Simulation summary

Compound; Space group; Case; Method; Remark; Result; experimental value
Zn6SSe2Te3; #8; point defect Zn_{i}^×, supercell of 24 atoms; r²SCAN; -; "computed largest eigenvalue gap in the neighborhood of the Fermi level 0.573 eV; computed highest occupied to lowest unoccupied eigenvalue gap 0.573 eV"; -
CsRbHgTe; #216; point defect Cs_{Rb}^×, supercell of 32 atoms; HSE06; -; "computed largest eigenvalue gap in the neighborhood of the Fermi level 2.523 eV; computed highest occupied to lowest unoccupied eigenvalue gap 2.523 eV"; -
Mg5Zn3O8; P2/m; neutral O vacancy (site 2 of 4), 32-atom cell; B1WC; -; "computed largest eigenvalue gap in the neighborhood of the Fermi level 2.905 eV; computed highest occupied to lowest unoccupied eigenvalue gap 2.905 eV"; -
ZnGeO3; Pnma; Pb substituting for Zn, 1 in 8; HSE06; -; "computed largest eigenvalue gap in the neighborhood of the Fermi level 1.960 eV; computed highest occupied to lowest unoccupied eigenvalue gap 1.960 eV"; -
LiCNS; #62; point defect V_{Li}^×, supercell of 32 atoms; r²SCAN; doubtful: the moment doesn't fit the electron count, so bands are partly filled on this k-mesh; "computed largest eigenvalue gap in the neighborhood of the Fermi level 3.730 eV; computed highest occupied to lowest unoccupied eigenvalue gap 0.000 eV"; -
CrPO4F; C2/c; N substituting for O (site 1 of 2), 1 in 16; HSE06; doubtful; computed largest eigenvalue gap in the neighborhood of the Fermi level 1.524 eV; -
K5AuBi2; R-3m; neutral K vacancy (next to 6 Bi and 8 K), 32-atom cell; PBEsol; doubtful: the moment doesn't fit the electron count, so bands are partly filled on this k-mesh; "computed largest eigenvalue gap in the neighborhood of the Fermi level 0.366 eV; computed highest occupied to lowest unoccupied eigenvalue gap 0.000 eV"; -
Ag2MnGeS4; I-4; P substituting for S, 1 in 16; HSE06; -; "computed largest eigenvalue gap in the neighborhood of the Fermi level 1.152 eV; computed highest occupied to lowest unoccupied eigenvalue gap 0.508 eV; total spin magnetic moment of the cell 1 μ_B; largest local spin magnetic moment μ_spin 4.437 μ_B"; -
C3Se2Cl4; #11; -; LDA; -; "computed largest eigenvalue gap in the neighborhood of the Fermi level 1.644 eV; computed highest occupied to lowest unoccupied eigenvalue gap 1.644 eV"; -
SnSiGe2; #25; point defect Pb_{Sn} (site 3 of 3), 12.5% Pb doping; HSE06; -; "computed largest eigenvalue gap in the neighborhood of the Fermi level 0.267 eV; computed highest occupied to lowest unoccupied eigenvalue gap 0.267 eV"; -
InGa4AlP6; Pmm2; B substituting for Ga (site 2 of 4), 1 in 8; r²SCAN; -; "computed largest eigenvalue gap in the neighborhood of the Fermi level 1.357 eV; computed highest occupied to lowest unoccupied eigenvalue gap 1.357 eV"; -
Ga8P5As3; P3m1; Al substituting for Ga (site 2 of 8), 1 in 24; PBEsol; -; "computed largest eigenvalue gap in the neighborhood of the Fermi level 0.878 eV; computed highest occupied to lowest unoccupied eigenvalue gap 0.878 eV"; -
Na2PbGeSe4; #8; -; HISS; -; "computed largest eigenvalue gap in the neighborhood of the Fermi level 2.481 eV; computed highest occupied to lowest unoccupied eigenvalue gap 2.481 eV"; -
Zn2In2S5; #160; -; HSE06+D3(BJ); -; "computed largest eigenvalue gap in the neighborhood of the Fermi level 0.923 eV; computed highest occupied to lowest unoccupied eigenvalue gap 0.923 eV"; band gap = 2.62 eV (IIIa, 300 K, direct, E perpendicular to c, reflection)
La3AlO6; #36; point defect S_{O} (site 3 of 4), 1 out of 24; RS-DDH; -; "computed largest eigenvalue gap in the neighborhood of the Fermi level 6.145 eV; computed highest occupied to lowest unoccupied eigenvalue gap 6.145 eV"; -
InMnVF6; P312; neutral F interstitial, 27-atom cell; PBE0; doubtful; computed largest eigenvalue gap in the neighborhood of the Fermi level 1.974 eV; -
tetragonal tungsten trioxide; #129; point defect Rh_{W}, 1 out of 8; DD-PBE0; -; "computed largest eigenvalue gap in the neighborhood of the Fermi level 0.820 eV; computed highest occupied to lowest unoccupied eigenvalue gap 0.124 eV; total spin magnetic moment of the cell 3 μ_B; largest local spin magnetic moment μ_spin 0.948 μ_B"; WO3 (P21/c): band gap = 2.8 eV (n-type)
In4Ga2AlAs7; #160; point defect Al_{Ga}^× (site 1 of 2), supercell of 56 atoms; r2SCAN+D4; -; "computed largest eigenvalue gap in the neighborhood of the Fermi level 0.278 eV; computed highest occupied to lowest unoccupied eigenvalue gap 0.278 eV"; -
NiCdF6; R-3; neutral Ni interstitial, 32-atom cell; LDA; doubtful; computed largest eigenvalue gap in the neighborhood of the Fermi level 0.331 eV; -
In3Se2S; #156; point defect Se_{S}^× (site 2 of 2), supercell of 36 atoms; HSE06+D3(BJ); -; "computed largest eigenvalue gap in the neighborhood of the Fermi level 1.276 eV; computed highest occupied to lowest unoccupied eigenvalue gap 1.276 eV"; -
ScIn2Ga2N5; #160; -; DD-RSH-CAM; -; "computed largest eigenvalue gap in the neighborhood of the Fermi level 1.753 eV; computed highest occupied to lowest unoccupied eigenvalue gap 1.753 eV"; -
zirconium triselenide; #11; -; vdW-DF; -; "computed largest eigenvalue gap in the neighborhood of the Fermi level 0.514 eV; computed highest occupied to lowest unoccupied eigenvalue gap 0.514 eV"; optical gap = 1.25 eV (ZrSe3 type)
RbNaMg2P2; P4mm; As substituting for P (site 2 of 2), 6.25% As; r2SCAN+D3(BJ); -; "computed largest eigenvalue gap in the neighborhood of the Fermi level 1.767 eV; computed highest occupied to lowest unoccupied eigenvalue gap 1.767 eV"; -
RbHS; R3m; neutral Rb vacancy, 36-atom cell; HSE06; doubtful: the run may have ended in a false, metastable or unconverged electronic or spin state; "computed largest eigenvalue gap in the neighborhood of the Fermi level 4.213 eV; computed highest occupied to lowest unoccupied eigenvalue gap 0.000 eV"; -
magnesium acetylide; #136; -; HSE06; -; "computed largest eigenvalue gap in the neighborhood of the Fermi level 3.771 eV; computed highest occupied to lowest unoccupied eigenvalue gap 3.771 eV"; -
BaGe2; Pnma; Sr substituting for Ba (9-fold site), 1 in 16; HSE06; -; "computed largest eigenvalue gap in the neighborhood of the Fermi level 1.096 eV; computed highest occupied to lowest unoccupied eigenvalue gap 1.096 eV"; undoped BaGe2 (orthorhombic, Pnma): band gap = 1.0 eV
Zn8SSe7; #156; point defect P_{Se} (site 3 of 7), 1 out of 21; HSE06; -; "computed largest eigenvalue gap in the neighborhood of the Fermi level 2.102 eV; computed highest occupied to lowest unoccupied eigenvalue gap 0.000 eV"; -
beta-indium monoselenide; -; -; BEEF-vdW; -; "computed largest eigenvalue gap in the neighborhood of the Fermi level 0.549 eV; computed highest occupied to lowest unoccupied eigenvalue gap 0.549 eV"; band gap = 1.28 eV
Pb3Sn2S4Se; #5; point defect Ge_{Pb} (site 3 of 3), 1 out of 15; LC-ωPBE; doubtful: the cells may differ in a second way, such as a distortion that only some of them made, so their differences needn't come from the stated change; computed largest eigenvalue gap in the neighborhood of the Fermi level 4.789 eV; -
Ba2MgMoO6; Fm-3m; -; B3LYP; -; "computed largest eigenvalue gap in the neighborhood of the Fermi level 3.800 eV; computed highest occupied to lowest unoccupied eigenvalue gap 3.800 eV"; band gap = 2.7 eV (powder, diffuse reflectance)
SrAgVO4; #11; -; HSE06; -; "computed largest eigenvalue gap in the neighborhood of the Fermi level 3.938 eV; computed highest occupied to lowest unoccupied eigenvalue gap 3.938 eV"; -
HfSn3S6Se2; #12; point defect V_{S}^× (next to 3 Sn), supercell of 24 atoms; DD-r2SCANH; -; "computed largest eigenvalue gap in the neighborhood of the Fermi level 0.601 eV; computed highest occupied to lowest unoccupied eigenvalue gap 0.601 eV"; -